Calculated properties

| Crystal | Space group | System | Method | Remark | Result | lab value |
|---|---|---|---|---|---|---|
| Ru2CoNiAl4 | P4mm | on the lattice of Ru2PtNiAl4 | LDA | - | density of states within about 0.2 eV of the Fermi level 0.621 states/eV per atom | - |
| monoclinic TaNb2Si3Ge3 | C2 | - | PBEsol+DMFT | - | largest lasting moment of a d shell in the paramagnet 0.073 μB; largest instantaneous moment of a d shell 1.718 μB; mass enhancement of the quasiparticles 1.047 | - |
| tetragonal BaAg2TlSe4 | I-42m | - | PBEsol | - | density of states within about 0.2 eV of the Fermi level 0.249 states/eV per atom; shear modulus (Hill average) 18.14 GPa; Young's modulus (Hill average) 48.07 GPa; elastic constant C11 95.92 GPa; elastic constant C12 62.49 GPa; elastic constant C13 24.79 GPa | - |
| monoclinic SrCa3Ru2Ga2 | Cm | strained +3.38% in shear between [010] and [100] | HSE06 | - | computed band gap 0.00 eV | - |
| tetragonal mercurous iodide (HgI) | I4/mmm | under 0.5 GPa pressure | rev-vdW-DF2 | - | volume 34.6 Å³/atom | HgI (I4/mmm) at ambient pressure: volume 35.39 Å³/atom (diffraction) |
| tetragonal aluminum telluride (Al2Te3) | I4_1md | - | DD-r2SCANH | - | computed smallest direct gap 3.067 eV | Al2Te3 (wurtzite, P63mc): optical gap 2.2 eV (300 K) |
| Rh8Ag | I4/mmm | - | HSE06 | - | computed band gap 0.00 eV | - |
| tetragonal YAg5Al2 | I4/mmm | - | PET-OMat-S (machine-learned potential) | without LO-TO splitting | highest zone-center phonon 204 cm-1 | - |